Computed values

GW (G₀W₀@PBE) predicts that ordered GeS0.5Se0.5 (space group Pmn2_1) has a calculated band gap of 1.1 eV. In experiments on GeS0.5Se0.5 (alloy, Pnma), the band gap is 1.38 eV (polarised absorption and photoreflectance).
DFT (PBE) predicts that LiAsCr4O8 (space group Imm2) (remark: doubtful) has a hole mass (harmonic mean over directions) of 1.812 m_e.
EAM (force field) predicts that Mo3WTa3 (space group R3m) has a lowest optical phonon at the zone centre (negative if imaginary) of 107.7 cm⁻¹.
AM05 gives InLiBr2 (space group P4/mmm) (remark: doubtful: it includes the strain energy of another functional's geometry) a formation energy of -1.1 eV/atom.
DFT (PBE) predicts that rutile-type calcium bromide (space group P4_2/mnm) (-1% uniaxial strain along [110]) has a volume of 34 Å³/atom. In experiments on unstrained CaBr2 (Pnnm), the volume is 32.74 Å³/atom (diffraction).
MS2 gives a two-dimensional structure of ordered Sn0.5Ge0.5Te a calculated band gap of 0.7 eV.
DFT (r2SCAN) predicts that ZnCa5O6 (space group Amm2) has a density of 3.236 g/cm³, a mean distance to the nearest neighbour of 2.203 Å, a lattice constant a of 4.726 Å, a lattice constant b of 3.868 Å, a lattice constant c of 20.31 Å and a mean distance from the Ca site to its 5 nearest neighbours of 2.310 Å.
RPBE gives Co3Ru3Nb2 (space group P-4m2) (-0.5% uniaxial strain along [100]) a density of states within about 0.2 eV of the Fermi level of 1.092 states/eV per atom.
DFT (r2SCAN) gives ordered Mg0.5Zn0.5O (space group P-3m1) (+1.2% uniaxial strain along [11-20]) a lattice constant a of 2.997 Å, a lattice constant c of 14.64 Å, a density of 5.280 g/cm³, a mean distance to the nearest neighbour of 2.104 Å, a shortest distance from Mg to its first shell of neighbours of 2.090 Å and a longest distance from Mg to its first shell of neighbours of 2.125 Å.
DFT (PBE) predicts that antifluorite lithium sulfide (+2.4% biaxial strain in the (110) plane) has a volume of 16 Å³/atom. When unstrained Li2S (Fm-3m) is measured, the volume is 15.62 Å³/atom (diffraction).
DFT (PBE) gives CrTiHf2N4 (space group P2/m) (+0.5% biaxial strain in the (100) plane) a density of states within about 0.4 eV of the Fermi level of 0.421 states/eV per atom, a largest spin moment on one atom of 1.726 μB, an energy relative to the unstrained cell of 0.752 meV/atom and a mean in-plane stress, positive in tension of 2.320 GPa.
DFT-LDA predicts that TiOHCl (space group Pmm2) (+0.8% biaxial strain in the (001) plane) has a magnetic moment of 0.0 μB/atom.
DFT (PBE) gives SnNi4As10 (space group R3m) a magnetic moment of 0.0 μB/atom.
SevenNet-l3i5 (machine-learned potential) gives OsTl2Cl3Br3 (space group Fmm2) (+1.2% biaxial strain in the (001) plane) a volume of 31 Å³/atom.
DFT (PBEsol) predicts that ilmenite sodium antimonate (space group R-3) (-1% biaxial strain in the (0001) plane) has a static dielectric constant of 8.
DFT (PBEsol) predicts that CaCu5-type Co5La (space group P6/mmm) (+2% biaxial strain in the (0001) plane) has a strain normal to the (0001) plane of -2.046 %.
DFT (r2SCAN) predicts that MnK2RbF5 (space group P4/mbm) has a largest spin moment on one atom of 4.520 μB.
DFT-LDA gives SnPbAs2 (space group R3m) a density of 8.139 g/cm³, a mean distance to the nearest neighbour of 2.861 Å, a lattice constant a of 3.525 Å, a lattice constant c of 27.06 Å and a mean distance from the As site to its 6 nearest neighbours of 2.861 Å.
DFT (PBEsol) gives ScCuOS (space group R3m) (on the lattice of CuInOS) a calculated smallest direct gap of 1.001 eV.
DFT (PBE) gives SnTiPb2O6 (space group Fm-3m) (+3% uniaxial strain along [001], other dimensions held) an energy relative to the unstrained cell of 8.528 meV/atom and a uniaxial stress, positive in tension of 6.693 GPa.
DFT (PBEsol) gives Cs2PtAuO6 (space group Fm-3m) (at 10 GPa) a density of states within about 0.2 eV of the Fermi level of 1.013 states/eV per atom.
SevenNet-l3i5 (machine-learned potential) predicts that zircon-type yttrium phosphate has a volume of 12 Å³/atom. Experimentally, it has a volume of 11.94 Å³/atom (diffraction).
PBE+U predicts that CoRb2Si2O6 (space group C222_1) has a lattice constant a of 6.729 Å, a lattice constant b of 9.810 Å and a lattice constant c of 10.60 Å.
DFT-LDA gives SnPbSi2Ge4 (space group I-4) (+2% biaxial strain in the (001) plane) a calculated band gap of 0.0 eV.
DFT (PBE) predicts that NbTaLi2O6 (space group R3) (+0.5% biaxial strain in the (11-20) plane) has a calculated band gap of 3.5 eV.
DFT (PBE) gives Cr2W2Ta (space group I4/mmm) a volume of 15 Å³/atom.
DFT (PBEsol) predicts that BaTiO3 (space group Amm2) has a lowest optical phonon at the zone centre (negative if imaginary) of -77.87 cm⁻¹, a mean electronic relative permittivity of 6.026 and a long-wavelength refractive index (mean over directions) of 2.455. When it is measured, the refractive index is 2.395 (orthorhombic, at 589 nm, least principal value). When BaTiO3 (P4mm) is measured, the electronic permittivity is 5.4.
PET-OMat-S (machine-learned potential) predicts that AgSbSe2 (silver antimony selenide) (space group P4/mmm) (+1.5% uniaxial strain along [110]) has a volume of 24 Å³/atom.
SevenNet-0 (machine-learned potential) predicts that NiCo3C2 (space group Pm) has a formation energy of 0.0 eV/atom.
MACE-MPA-0 (machine-learned potential) gives TaBiBa2O6 (space group P2_1/c) a volume of 16 Å³/atom.
DFT (PBEsol) gives HfSn3O8 (space group R-3m) a calculated smallest direct gap of 1.914 eV.
DFT-LDA predicts that FeAl (space group Pm-3m) has a formation energy of -0.5 eV/atom. When FeAl (Pm-3m) is measured, the formation enthalpy is -51.04 kJ/mol, or -0.26452 eV/atom (298 K).